Simulation summary

TiMoRu3Ir3 [P4mm], on the lattice of TiMoRu3Ni3 by WC -> density of states within about 0.2 eV of the Fermi energy 0.711 states/eV per atom
Ba2MgCl6 [P-62m] by r²SCAN+D3(BJ) -> effective mass of electrons 0.56 m0
In2AlN3 [P6_3mc] by r²SCAN+D3(BJ)-ATM -> theoretical VBM–CBM gap 0.85 eV
ordered W0.5Mo0.5Si2 [P4/nmm] by DFT-LDA -> formation energy -0.51 eV/atom
ZnAl2O4 spinel [Fd-3m], -2% biaxial strain in the (110) plane by r²SCAN+D3(BJ)-ATM (remark: without LO-TO splitting) -> highest Γ-point phonon frequency 812 cm^-1; vs expt.: unstrained ZnAl2O4 (Fd-3m): highest zone-centre phonon 758 cm⁻¹ (single crystal, Raman)
Zr2PbGeS6Se2 [Cm] by HSE06+D3(BJ) -> V/N 22.2 Å3/atom
BaVSbO6 [P312] by r2SCAN meta-GGA -> direction-averaged hole mass m_h (harmonic mean) 1.989 m0
CsHgInI6 [P312] by DFT-LDA (remark: without LO-TO splitting) -> highest Γ-point phonon frequency 151 cm^-1
VSnS2Se2 [P-3m1], +1% biaxial strain in the (0001) plane by rVV10 -> lowest optical-branch frequency at the BZ center (negative for an imaginary mode) 28.89 cm^-1
Rb4TlF5 [I4] by PET-MAD-S 1.6 (machine-learned potential) (remark: without LO-TO splitting) -> highest Γ-point phonon frequency 215 cm^-1
KRbLaYTeS3 [Pm] by DFT (PBEsol) -> V/N 29.9 Å3/atom
Au3AsTe4 [I-42m] by HSE06 hybrid DFT -> theoretical VBM–CBM gap 0.00 eV
RuZn2Al6 [P-62m] by DFT (PBEsol) (remark: without LO-TO splitting) -> highest Γ-point phonon frequency 338 cm^-1
LiMgGaO3 [Imm2] by DFT (PBEsol) -> effective mass of electrons 0.33 m0
ordered Ga0.2Al0.8As [Cm] by DFT (PBEsol) -> V/N 22.8 Å3/atom
SrO3 [Aea2] by r²SCAN+D4 -> V/N 14.1 Å3/atom
Ga4As2PSb [I-4] by DFT (PBEsol) -> bulk modulus 67 GPa
ceria (CeO2), -0.75% uniaxial strain along [001] by r2SCAN meta-GGA -> density 7.150 g cm⁻³, mean nearest-neighbour (NN) spacing 2.350 Å, minimum distance from Ce to its nearest neighbors 2.350 Å, maximum first-shell Ce–neighbour separation r_max 2.350 Å, avg. transverse strain ε_T 0.172 %; vs expt.: unstrained CeO2 (cubic, Fm-3m): density 7.3 g/cm³
Cd3SSeTe [Cm] by DFT-LDA -> transverse acoustic velocity v_T in polycrystalline form 1.717 km s⁻¹, Θ_D (elastic) 189.0 K
Na2MnSnBr6 [R3] by DFT (PBEsol) (remark: without LO-TO splitting) -> highest Γ-point phonon frequency 162 cm^-1
Zr6Zn2AlIn3 [I4mm], on the lattice of Ti6Zn2AlIn3 by DFT (PBEsol) -> density of states within about 0.4 eV of the Fermi energy 0.597 states/eV per atom
Zr3NiO [Cmcm], +1% biaxial strain in the (001) plane by DFT (PBEsol) -> lowest optical-branch frequency at the BZ center (negative for an imaginary mode) 87.21 cm^-1
Mg2Sc2Cu [I4/mmm] by HSE06 hybrid DFT -> density of states within about 0.4 eV of the Fermi energy 0.536 states/eV per atom
LaTaO4 [I4_1/amd] by HSE06 hybrid DFT -> theoretical VBM–CBM gap 6.07 eV